First-principles data

bismuth nickel oxide (BiNiO₃) (space group Pnma) | r²SCAN | energy of formation -1.15 eV/atom
hafnium(IV) oxide (HfO₂) (space group Pmn2₁) | HSE | calculated least direct gap 5.82 eV | density 10.46 g/cm³ | energy above competing phases 45 meV/atom; vs expt.: HfO2 (phase not stated): smallest direct gap 5.9 eV, density 10.108 g/cm³ (X-ray diffraction)
InSiPSe (space group R3m) | HSE | complexity factor of the electrons in HSE06 14.2 | electron mass in HSE06, in the lightest direction 0.29 mₑ | electron mass in HSE06, in the heaviest direction 0.98 mₑ | least vertical distance from the electrons' band to the next, near its edge, in HSE06 0.56 eV | assured complexity factor of the electrons in HSE06 6.1 | assured density-of-states mass of the electrons in HSE06 1.16 mₑ
AgBr2 (space group P4/nmm), (111) surface | r²SCAN+rVV10 | work function 6.22 eV
tetragonal germanium(IV) oxide | Slack's formula on r²SCAN's elastic constants | lattice thermal conductivity at 300 K by Slack's formula 44.2 W/(m K); vs expt.: GeO2 (P42/mnm): thermal conductivity 52.9 W/(m K) (film, 1100 nm, along c, 300 K, time-domain thermoreflectance)
Nb₈TiZr₇O₂₄N₈ (space group P1) | HSE | calculated band gap with spin-orbit coupling 3.00 eV | density 6.24 g/cm³ | energy above competing phases 48 meV/atom
Cs2Cu2SnSe4 (space group Ibam) | HSE | calculated least direct gap 1.88 eV | density 5.16 g/cm³ | energy above competing phases 11 meV/atom
Pd-Pb-Bi compound PdPb₃Bi₂ (space group P4/mmm) | optB86b-vdW | volume 27.7 Å³/atom
scandium titanium nitride Sc₄TiN₅ (space group I4/m) | GGA-PBEsol | net moment 0.00 μB/atom
V₂IrCrCa₄O₁₂ (space group P1̄) | r²SCAN+U | volume 10.8 Å³/atom
tantalum beryllium boride TaBeB (space group P6₃/mmc), spin-orbit: if heavy | the Boltzmann equation for a metal (r²SCAN, scaled by Ziman's formula, with PBEsol's spin-orbit correction) | phonon-limited resistivity at 77 K by Ziman's formula in r2SCAN, with any correction for spin-orbit coupling 1.34 μΩ cm
lithium bismuth sulfide LiBiS₂ (space group Pnma) | r²SCAN, of the electrons alone, at long wavelengths | birefringence 0.568 | refractive index 2.592
zinc silicon diarsenide (ZnSiAs₂) (space group I2₁2₁2₁), start: r²SCAN, carriers: holes | G₀W₀@r²SCAN, with spin-orbit coupling where it matters, averaged at 300 K, over all directions | mean hole mass by G0W0 0.41 mₑ
Zn₄Si₁₀O₂₃F₂ (space group C2) | HSEsol | energy of formation -2.73 eV/atom
lutetium tungsten oxide Lu₂WO₆ (space group P2/c), temperature: 300 | HSE | lattice thermal conductivity along c at 300 K by the Boltzmann equation in HSE06 4.48 W/(m K)
GaSiTe (space group R3̄m) | an independent-particle absorption spectrum (r²SCAN+rVV10, shifted to HSE06's gap) | long-wave birefringence by independent particles 0.093 | spread of the onset of absorption between polarisations 0.45 eV | long-wave refractive index by independent particles 3.09 | electronic permittivity by independent particles 9.56 | limiting solar efficiency of a film 50 nm thick 3.0 % | calculated height of the onset of absorption above the band gap 1.27 eV
holmium copper oxide HoCuO₃ (space group Pbcm) | r²SCAN+U with independent particles and r²SCAN+U's gap, where absorption reaches 1 per μm (remark: by direct transitions alone, 0.35 eV above the indirect gap) | photon energy at which absorption reaches 1 per μm 1.62 eV
yttrium indium sulfide YInS₂ (space group R3̄m), wavelength: 355, thickness: 2000, diameter: 50, bias: 3, gap: HSE06, bands: semilocal | AMSET (on r²SCAN's bands) | mobility of electrons in the photodiode 7.9 cm²/(V s) | mobility of holes in the photodiode 38.2 cm²/(V s)
titanium tantalum oxide Ti₂Ta₂O₉ (space group Pmmn) | HSE | calculated least direct gap 4.92 eV
Cs4MgZn5Te8 (space group I222), gap: own, wavelength: 248, period: 100, width: 30, height: 150 | Meep, on r²SCAN with the gap of VASP's r²SCAN | wire-grid extinction ratio at 248 nm 39.2 dB | wire-grid transmittance at 248 nm 43 %
terbium gallium oxide Tb₄Ga₂O₉ (space group P2₁/c), U: 5, valence: 3 | r²SCAN+U, with Tb³⁺ and U = 5 eV | band gap with the 4f electrons by r2SCAN+U 3.93 eV
RuLa₃ON₄ (space group I4/mcm) | r²SCAN+rVV10 | energy of formation -1.52 eV/atom
sodium lutetium tetrafluoride (NaLuF₄) (space group P4/nbm) | r²SCAN, of the electrons alone, at long wavelengths | birefringence 0.063 | refractive index 1.479
GaSbSe (space group P3̄m1) | r²SCAN+rVV10 | volume 28.3 Å³/atom
Be₆GeO₈ (space group P4̄2m), temperature: 300 | Boltzmann equation in r²SCAN | mean lattice thermal conductivity in r2SCAN at 300 K 70.2 W/(m K) | lattice thermal conductivity in its worst direction at 300 K by the Boltzmann equation in r2SCAN 56.25 W/(m K) | ratio of the best direction's lattice thermal conductivity to the worst's at 300 K by the Boltzmann equation in r2SCAN 1.37 | mean width of the phonons, as a share of their frequency, at 300 K by the Boltzmann equation in r2SCAN 0.29 % | share of the lattice thermal conductivity that is tunnelling between modes at 300 K by the Boltzmann equation in r2SCAN 0.53 %
indium chromium telluride InCr₂Te₄ (space group Fd3̄m) | phonons alone in PBEsol, with the spins held in order, at 300 K | phonon-limited resistivity at 300 K 100.14 μΩ cm | phonon-limited mean free path of electrons at 300 K 5.8 nm
copper antimony ditelluride (CuSbTe₂) (space group Pnma), (0 1 5) surface | r²SCAN | surface energy 0.22 J/m2
radium lead silicide RaPbSi (space group Pmn2₁) | r²SCAN | energy of formation -0.43 eV/atom
ZnB₃As₃Se (space group R3m) | r²SCAN | volume 15.9 Å³/atom
MgCd5As4 (space group Ibca) | r²SCAN+rVV10 | density 5.86 g/cm³ | energy above competing phases 2 meV/atom | cohesive energy 2.33 eV/atom
NbTi₃O₇N (space group Cm) | r²SCAN | density 4.24 g/cm³ | energy above competing phases 37 meV/atom | cohesive energy 6.72 eV/atom
Hf₄TeO₁₁ (space group P1̄) | HSE | volume 14.7 Å³/atom